vdW-DF predicts that Hf3ZrS6Se2 in #12 has a calculated smallest direct gap of 0.732 eV.
DD-r²SCANH gives ScSbSe3 in #11 (+1.6% equibiaxial strain in (001), other strain components zero) a calculated smallest direct gap of 1.679 eV.
sX-LDA predicts that Al2InAs3 in #36 (+1.5% uniaxial strain parallel to [001]) has a calculated smallest direct gap of 1.476 eV.
DFT-HSE06 predicts that SrCu3InS4 in #40 has a calculated smallest direct gap of 2.066 eV and a median energy of the optical transitions of 6.261 eV.
DFT-HSE06 predicts that InLiO2 in #194 (fixed YLiO2 cell) has a calculated smallest direct gap of 2.981 eV.
sX-LDA predicts that B6As5Sb in #6 (-3% equibiaxial strain in (100), other strain components zero) has a calculated smallest direct gap of 1.206 eV.
PBE0 predicts that dimorphite (As4S3) in #62 (P = 1.5 GPa) has a calculated smallest direct gap of 3.252 eV.
rev-vdW-DF2 predicts that Pt3S5Se in #146 (fixed Mo3S5Se cell) has a calculated smallest direct gap of 0.635 eV.
DFT-r2SCAN predicts that CuPt-ordered Ga2PAs (P = 1 GPa) has a calculated smallest direct gap of 1.512 eV. Measurements on GaP0.5As0.5 (alloy, F-43m) find a smallest direct gap of 2.04 eV (polycrystal, 1e+17 carriers per cm³, 300 K, electroreflectance).
GW (G0W0@HSE06) gives SrInGaO4 in #74 a calculated smallest direct gap of 3.917 eV.
GW (G0W0@r²SCAN) predicts that HfTiO4 in #119 has a calculated smallest direct gap of 4.289 eV.
r²SCAN+D3(BJ) predicts that NaNbO3 in Pm-3m has a calculated smallest direct gap of 2.897 eV. In experiments on NaNbO3 (Pbcm), the smallest direct gap is 4.45 eV (295 K, spectroscopic ellipsometry).
LMBJ predicts that K4Au2PBi in #38 (+1% uniaxial strain parallel to [100]) has a calculated smallest direct gap of 1.721 eV.
vdW-DF-cx predicts that CdMgZn3O5 in #1 (+2.4% uniaxial strain parallel to [010]) has a calculated smallest direct gap of 0.916 eV.
MN15-L predicts that BaGeTeO6 in #188 has a calculated smallest direct gap of 4.291 eV.
DFT-HSE06 predicts that Na2H4InO4Br in #129 (fixed Na2H4InO4Cl cell) has a calculated smallest direct gap of 4.814 eV.
DFT-HSE06 predicts that LaInHgS3 in #63 has a calculated smallest direct gap of 1.506 eV.
GW (G0W0@r²SCAN) predicts that InGa6As7 in #160 (-2.4% equibiaxial strain in (0001), other strain components zero) has a calculated smallest direct gap of 1.321 eV.
DFT-HSE06 predicts that anticotunnite Li2O (+3% equibiaxial strain in (100), other strain components zero) has a calculated smallest direct gap of 6.835 eV, a hole mass (harmonic mean over directions) of 1.470 m_e, an energy relative to the unstrained cell of 5.907 meV/atom and a mean in-plane stress, positive in tension of 4.490 GPa.
DD-r²SCANH gives BaBi2HfO6 in R3 a calculated smallest direct gap of 4.641 eV.
r²SCAN+rVV10 gives Sn6SSeTe4 in #8 (fixed Pb6SSeTe4 cell) a calculated smallest direct gap of 0.397 eV.
evGW@r²SCAN predicts that InAlO3 in #161 ((0001) biaxial strain, ε = -0.5%) has a calculated smallest direct gap of 4.995 eV.
DFT-PBEsol predicts that W3MoO12 in #107 (-1.2% uniaxial strain parallel to [100]) has a calculated smallest direct gap of 0.319 eV.
DFT (LDA) predicts that BaAg2SnTeS2Se in P1 has a calculated smallest direct gap of 0.616 eV.
DFT-HSE06 predicts that Mg2MoO5 in #63 (P = 15 GPa) has a calculated smallest direct gap of 3.475 eV.
SOGGA predicts that hexagonal close-packed Ar has a calculated smallest direct gap of 8.530 eV. In the lab, Ar (fcc, Fm-3m) shows a band gap of 14.2 eV.
PBEsol0 predicts that ZrSe2 in R-3m has a calculated smallest direct gap of 2.473 eV. Experimentally, ZrSe2 (P-3m1) has a smallest direct gap of 1.61 eV.
DFT-HSE06 predicts that TaIrCuIn in #216 has a calculated smallest direct gap of 1.662 eV.
DFT-HSE06 gives GeBi2S2Te2 in #25 (P = 1 GPa) (remark: doubtful: the gap is so narrow that the bands may be crossed or inverted) a calculated smallest direct gap of 0.147 eV.
DD-r²SCANH predicts that Rn in #229 has a calculated smallest direct gap of 8.273 eV.
DFT-HSE06 predicts that SrCO3 in #155 has a calculated smallest direct gap of 6.549 eV.
HSE06@PBE gives h-BN in P63/mmc a calculated smallest direct gap of 4.853 eV. Experiment gives BN (hexagonal (layered), P63/mmc) a smallest direct gap of 6.42 eV (film, 300 K, photocurrent excitation spectroscopy).